{"formula": "YGaAl2N4", "sg": "Pmm2", "xc": "LDA", "remark": "doubtful: it includes the strain energy of another functional's geometry", "formation energy [eV per atom]": -1.2}
{"formula": "CrNbN2", "sg": "R-3m", "xc": "LDA", "remark": "doubtful: it includes the strain energy of another functional's geometry", "formation energy [eV per atom]": -1.3}
{"formula": "Mo3Co", "sg": "Pm-3n", "xc": "vdW-DF-C09", "remark": "doubtful: it includes the strain energy of another functional's geometry", "formation energy [eV per atom]": 0.1}
{"formula": "Hf2WCrN2", "sg": "P4mm", "xc": "PET-OMat-S (machine-learned potential)", "formation energy [eV per atom]": -1.1}
{"formula": "Ta2S5", "sg": "C2/m", "xc": "r2SCAN", "formation energy [eV per atom]": -0.8}
{"formula": "PbSe", "sg": "Cmcm", "xc": "LAK", "remark": "doubtful: it includes the strain energy of another functional's geometry", "formation energy [eV per atom]": -0.6, "expt.": "PbSe (Fm-3m): formation enthalpy -102.9 kJ/mol (298 K)"}
{"formula": "MgCoO2", "sg": "P3m1", "xc": "PBEsol", "remark": "not the ground state", "formation energy [eV per atom]": -1.6}
{"formula": "NbTi3Si8", "sg": "Pmm2", "xc": "PBEsol", "formation energy [eV per atom]": -0.6}
{"formula": "TlVCGe", "sg": "R3m", "xc": "PW91", "remark": "doubtful: it includes the strain energy of another functional's geometry", "formation energy [eV per atom]": 0.9}
{"formula": "ordered In0.25Ga0.5Al0.25P", "sg": "R3m", "xc": "MACE-MPA-0 (machine-learned potential)", "formation energy [eV per atom]": -0.4}
{"formula": "In4AlBN6", "sg": "P3m1", "xc": "PET-OMAD-S (machine-learned potential)", "formation energy [eV per atom]": -0.1}
{"formula": "Sr2InTaO6", "sg": "P4/mmm", "xc": "PBEsol", "formation energy [eV per atom]": -2.7}
{"formula": "TaWC2", "sg": "P-6m2", "xc": "PET-OMat-S (machine-learned potential)", "formation energy [eV per atom]": -0.2}
{"formula": "ZnCdCuO3", "sg": "P4mm", "xc": "MACE-MPA-0 (machine-learned potential)", "remark": "doubtful: it includes the strain energy of another functional's geometry", "formation energy [eV per atom]": -0.8}
{"formula": "rhombohedral LaAlO3", "xc": "LDA", "formation energy [eV per atom]": -3.7, "expt.": "formation enthalpy -1801.6 kJ/mol (perovskite, 298 K)"}
{"formula": "Cd4Sb2O", "sg": "I4/mmm", "xc": "PBEsol", "formation energy [eV per atom]": -0.2}
{"formula": "ordered SnS0.75Te0.25", "sg": "R-3m", "xc": "r2SCAN+rVV10", "remark": "doubtful: it includes the strain energy of another functional's geometry", "formation energy [eV per atom]": -0.4}
{"formula": "HfVP2", "sg": "Imm2", "xc": "PBE", "formation energy [eV per atom]": -0.9}
{"formula": "ErCoB4", "sg": "Pbam", "xc": "PBE", "formation energy [eV per atom]": -0.6}
{"formula": "TiSnO4", "sg": "I-4m2", "xc": "PBEsol", "formation energy [eV per atom]": -2.4}
{"formula": "SbGa3P4", "sg": "R3m", "xc": "LAK", "remark": "doubtful: it includes the strain energy of another functional's geometry", "formation energy [eV per atom]": -0.2}
{"formula": "Ga5YN6", "sg": "P3m1", "xc": "PBEsol", "remark": "doubtful: it includes the strain energy of another functional's geometry", "formation energy [eV per atom]": -0.8}
{"formula": "MgPt", "sg": "P2_13", "xc": "LAK", "remark": "doubtful: it includes the strain energy of another functional's geometry", "formation energy [eV per atom]": -0.8, "expt.": "formation enthalpy -157 kJ/mol (give or take 0.022, at 298 K, by solution calorimetry)"}
{"formula": "BaAg4PSb", "sg": "R3m", "xc": "PBE", "remark": "doubtful: it includes the strain energy of another functional's geometry", "formation energy [eV per atom]": -0.3}